First-principles data

MACE-MPA-0+D3(BJ) (machine-learned potential) gives R-Nb2O5 [No. 12] an E_form of -2.7 eV atom⁻¹. As measured, Nb2O5 (monoclinic) has a formation enthalpy of -1897 kJ/mol (298 K).

GGA-PBEsol gives MnFePtNi [No. 47] (+1.6% isotropic strain within the (010) plane) a magnetic moment per atom of 1.8 μB per atom.

GGA-PBE predicts that Cu2HgSiO4 [No. 164] has a DOS spin polarization near EF of -44.92 % and a largest local magnetic moment (spin contribution) of 0.167 Bohr magnetons.

SevenNet-0+D3(BJ) (machine-learned potential) predicts that ScInGa2O6 [No. 146] (+0.75% isotropic strain within the (0001) plane) has an atomic volume of 11 Å3/atom.

GGA-PBE predicts that LuNiFeO4 [R3m] (-3% biaxial strain in the (0001) plane, other dimensions held) has a calculated energy gap of 0.0 eV.

GGA-PBE gives PbSnO3 [No. 38] an atomic volume of 14 Å3/atom. Experimentally, PbSnO3 (Fd-3m) has a volume of 15.39 Å³/atom (diffraction).

GGA-PBE predicts that TaW6 [Fmmm] (-2% biaxial strain in the (010) plane) has an atomic volume of 16 Å3/atom.

GGA-PBE gives LiSbO2 [R-3m] (remark: without LO-TO splitting) an ω_max(Γ) of 408 cm⁻¹.